In experiments on Ba3MnNb2O9 (P-3m1), a = 5.804, c = 7.133 Å (1.5 K, neutron powder diffraction). PBE+U predicts that Ba3MnNb2O9 (space group P-3m1) has a lattice constant a of 5.894 Å and a lattice constant c of 7.247 Å. DFT (PBE) gives GeSiO4 (space group Cm) (Cm order with 75% unlike pairs) a lattice constant a of 9.901 Å, a lattice constant b of 10.51 Å, a lattice constant c of 5.138 Å, a density of 2.383 g/cm³ and a mean distance to the nearest neighbour of 1.672 Å. r2SCAN meta-GGA predicts that WMo3N4 (space group P6_3mc) (-2% biaxial strain in the (0001) plane) has a lattice constant a of 5.613 Å, a lattice constant c of 5.737 Å, a density of 11.20 g/cm³, a mean distance to the nearest neighbour of 2.131 Å, a shortest distance from Mo to its first shell of neighbours of 2.158 Å and a longest distance from Mo to its first shell of neighbours of 2.190 Å. PBE+D3(BJ) gives VPtSSe3 (space group P3m1) a lattice constant a of 3.581 Å, a lattice constant c of 10.48 Å, a density of 7.351 g/cm³ and a mean distance to the nearest neighbour of 2.470 Å. rev-vdW-DF2 gives Ge4SSe3 (space group Pm) (at 4 GPa) a lattice constant a of 4.143 Å, a lattice constant b of 3.803 Å, a lattice constant c of 10.54 Å, a density of 5.596 g/cm³, a mean distance to the nearest neighbour of 2.522 Å and a shortest distance from Ge to its first shell of neighbours of 2.415 Å. PBE+D3(BJ) predicts that Mo2ReS6 (space group P3m1) (-1.5% biaxial strain in the (0001) plane) has a lattice constant a of 3.111 Å, a lattice constant c of 18.10 Å, a density of 6.243 g/cm³, a mean distance to the nearest neighbour of 2.394 Å, a shortest distance from Re to its first shell of neighbours of 2.395 Å and a longest distance from Re to its first shell of neighbours of 2.409 Å. Measurements on LuTaO4 (M'-type fergusonite, P2/a, P2/c) find a = 5.237, b = 5.424, c = 5.058 Å (ceramic, P2/a setting, powder XRD, on the paper's own axes). Measurements on unstrained LuTaO4 (phase not stated) find a density of 9.75 g/cm³. DFT (PBEsol) predicts that M'-LuTaO4 (space group P2/c) (+1% biaxial strain in the (001) plane) has a lattice constant a of 5.107 Å, a lattice constant b of 5.440 Å, a lattice constant c of 5.197 Å, a density of 9.717 g/cm³, a mean distance to the nearest neighbour of 1.974 Å and a shortest distance from Lu to its first shell of neighbours of 2.230 Å. Experiment gives unstrained WSi2 (C11b, I4/mmm) a = 3.2, c = 7.81 Å. Experiment gives unstrained WSi2 (I4/mmm) a density of 9.9 g/cm³ (300 K). DFT (PBE) gives tetragonal WSi2 (space group I4/mmm) (+1% biaxial strain in the (001) plane) a lattice constant a of 3.261 Å, a lattice constant c of 7.841 Å, a density of 9.562 g/cm³, a mean distance to the nearest neighbour of 2.603 Å, a shortest distance from W to its first shell of neighbours of 2.625 Å and a longest distance from W to its first shell of neighbours of 2.645 Å.